PBE+D3(BJ) predicts that ordered NaSbTe0.5Se1.5 (space group Pm, #6) (-1% (001) biaxial strain) has an atomic volume of 27 Å³ per atom.
PBE+D3(BJ) predicts that tungsten(IV) sulfide (space group P63/mmc, #194) (+3.6% (0001) biaxial strain) has an atomic volume of 18 Å³ per atom. In the lab, unstrained WS2 (P63/mmc) shows a volume of 17.68 Å³/atom (diffraction).
EAM (force field) gives 4H-gold an atomic volume of 17 Å³ per atom. In the lab, Au (Fm-3m) shows a volume of 16.88 Å³/atom (293 K, diffraction).
PBE+U gives Gd2Al3Ge4 (space group Cmce, #64) an atomic volume of 20 Å³ per atom.
SevenNet-l3i5 (machine-learned potential) predicts that Te (space group Pm-3m) has an atomic volume of 33 Å³ per atom. Measurements on Te (P3121) find a volume of 33.94 Å³/atom (diffraction).
PBEsol predicts that Re3B (space group Cmcm, #63) (uniaxial [100] strain of -1.5%) has an atomic volume of 12 Å³ per atom. Experiment gives unstrained Re3B (Cmcm) a volume of 12.21 Å³/atom (diffraction).
LDA predicts that Zn6Se5Te (space group R3) has an atomic volume of 23 Å³ per atom.
PBEsol predicts that Heusler Co2MnSi (space group Fm-3m) has an atomic volume of 11 Å³ per atom. As measured, it has a volume of 11.09 Å³/atom (diffraction).
LDA gives ordered CdS0.5Se0.5 (space group P4/mmm, #123) an atomic volume of 21 Å³ per atom.
PBE gives RuIrGeSi (space group P4mm, #99) an atomic volume of 14 Å³ per atom.
PBEsol gives YGaN2 (space group I41/amd) an atomic volume of 12 Å³ per atom.
PET-OMAD-S (machine-learned potential) predicts that HfTi3O8 (space group P-4m2) has an atomic volume of 12 Å³ per atom.
MACE-MPA-0 (machine-learned potential) predicts that AgCuCr2Se4 (space group Cm, #8) (+1% (001) biaxial strain) has an atomic volume of 21 Å³ per atom.
Tersoff (force field) predicts that GeSi9 (space group R3m) (-1% uniaxial strain along [1-100]) has an atomic volume of 20 Å³ per atom.
PBE predicts that niobium(III) nitride (space group I41md, #109) has an atomic volume of 11 Å³ per atom. In experiments on NbN (Fm-3m), the volume is 10.57 Å³/atom (diffraction).
PBEsol gives Mn2Ni4ZnSi (space group R-3m) an atomic volume of 11 Å³ per atom.
SevenNet-l3i5 (machine-learned potential) gives ordered Sn0.5Si0.5O2 (space group P2, #3) an atomic volume of 16 Å³ per atom.
PBE gives Sn3Ge3N8 (space group C2) (+0.5% uniaxial strain along [100]) an atomic volume of 13 Å³ per atom.
PBEsol gives Zn2HfSiO6 (space group R3, #146) an atomic volume of 10 Å³ per atom.
r2SCAN gives Sr2BiNbO6 (space group Amm2, #38) an atomic volume of 23 Å³ per atom.
PBEsol predicts that Fe2Pt3Ni3 (space group Pmmm) has an atomic volume of 13 Å³ per atom.
LDA gives CdI2-type hafnium(IV) selenide an atomic volume of 23 Å³ per atom.
SevenNet-0 (machine-learned potential) gives Au3Mg2 (space group P-3m1, #164) an atomic volume of 20 Å³ per atom.
SevenNet-l3i5 (machine-learned potential) predicts that A-type dipraseodymium trioxide (uniaxial [1-100] strain of -4.5%) has an atomic volume of 16 Å³ per atom. Experimentally, unstrained Pr2O3 (P321) has a volume of 15.40 Å³/atom (diffraction).
PET-OMAD-S (machine-learned potential) gives YRh3C (space group Pm-3m, #221) (uniaxial [111] strain of -1.5%) an atomic volume of 14 Å³ per atom.
PBEsol predicts that Sr3BaHF7 (space group Amm2, #38) has an atomic volume of 17 Å³ per atom.
MACE-MPA-0+D3(BJ) (machine-learned potential) gives Ta2Mo2O11 (space group R-3m, #166) (under 2 GPa pressure) an atomic volume of 16 Å³ per atom.
PBE gives ordered Sn0.25Si0.75 (space group P-4m2, #115) an atomic volume of 24 Å³ per atom.
LDA gives chalcopyrite cadmium germanium diarsenide (space group I-42d, #122) an atomic volume of 24 Å³ per atom.
SevenNet-l3i5 (machine-learned potential) gives ordered Mg0.5Zn0.5GeO3 (space group R3, #146) an atomic volume of 10 Å³ per atom.
PBE gives ordered Ga0.5Sc0.5N (space group P-4m2, #115) an atomic volume of 13 Å³ per atom.
rev-vdW-DF2 gives SbNbS4 (space group P-6m2, #187) an atomic volume of 21 Å³ per atom.